Within PET-MAD-S 1.6 (machine-learned potential), Cs₂TiClBr₅ (I4mm) (lattice fixed to that of Cs₂HfClBr₅) is found to have a K_0 of 9 GPa. GeSiC3 (Imm2) was studied in PET-OMat-S (machine-learned potential), where its K_0 equals 185 GPa. Within AM05+SOC, B2 NiAl (Pm-3m) is found to have a K_0 of 172 GPa. As measured, NiAl (Pm-3m) has a bulk modulus of 158 GPa. InGeTe2 (Imma) was studied in PET-MAD-S 1.6 (machine-learned potential), where its K_0 equals 43 GPa. Within DFT-PBEsol, the Ta-Cr compound Ta₃Cr₄ (I4/mmm) is found to have a K_0 of 241 GPa. the zinc beryllium sulfide ZnBe₂S₃ (Cc) was studied in PET-MAD-S 1.6 (machine-learned potential), where its K_0 equals 86 GPa. Within vdW-DF3-opt1, krypton (P6₃/mmc) is found to have a K_0 of 5 GPa. Measurements on Kr (fcc, Fm-3m) find a bulk modulus of 3.4 GPa (0 K). the Cr-Al compound Cr₈Al (I4/mmm) was studied in PET-OMat-S (machine-learned potential), where its K_0 equals 177 GPa. Within MACE-MPA-0 (machine-learned potential), V₃Si₅C₈ (P3m1) is found to have a K_0 of 180 GPa. the Pt-Co-Ga compound Pt₄Co₄Ga (I4/mmm) was studied in MACE-MPA-0 (machine-learned potential), where its K_0 equals 214 GPa. Within HSE06+D3(BJ), C4H8N10S8 (P-1) is found to have a K_0 of 17 GPa. Ba₂Ag₃Se₂S₂ (I4/mmm) was studied in PET-MAD-S 1.6 (machine-learned potential), where its K_0 equals 44 GPa. the Ir-In compound Ir₇In (Fm-3m) was studied in SG4, where its K_0 equals 342 GPa. ordered Zn₀.₄Cd₀.₆S₀.₆Se₀.₄ (R3m) was studied in PET-OMat-S (machine-learned potential), where its K_0 equals 52 GPa. Within Stillinger-Weber (force field), ordered Hg₀.₆Zn₀.₄S (Cm) is found to have a K_0 of 75 GPa. ordered BeSiP₁.₅As₀.₅ (Pm) (ordered P1 structure with 50% unlike-atom pairs) was studied in PET-OMat-S+D3(BJ) (machine-learned potential), where its K_0 equals 91 GPa. Within AM05, tetragonal SnTiO3 (P4mm) is found to have a K_0 of 70 GPa. Experimentally, SnTiO3 (R-3) has a bulk modulus of 23 GPa (synchrotron powder diffraction in a diamond anvil cell to 19 GPa). Within rev-vdW-DF2, LiPS (P2₁/m) is found to have a K_0 of 36 GPa. the cobalt indium germanide Co₂InGe (Fm-3m) was studied in DFT (r2SCAN) (remark: doubtful), where its K_0 equals 148 GPa. Within hybrid DFT (HSE06), the Mg-Pd-Hg compound Mg₄PdHg₂ (R-3m) is found to have a K_0 of 56 GPa. Rb5RhTeO2 (P4/mmm) was studied in DFT (r2SCAN), where its K_0 equals 22 GPa. CoNi3Ag2 (P3m1) was studied in MACE-MPA-0 (machine-learned potential), where its K_0 equals 144 GPa. Within PET-MAD-S 1.6 (machine-learned potential), ordered CdS₀.₂₅Se₀.₂₅Te₀.₅ (I-42m) is found to have a K_0 of 44 GPa. Within DFT-PBEsol, ordered K₀.₂₅Li₀.₇₅TaO₃ (Im-3) is found to have a K_0 of 140 GPa.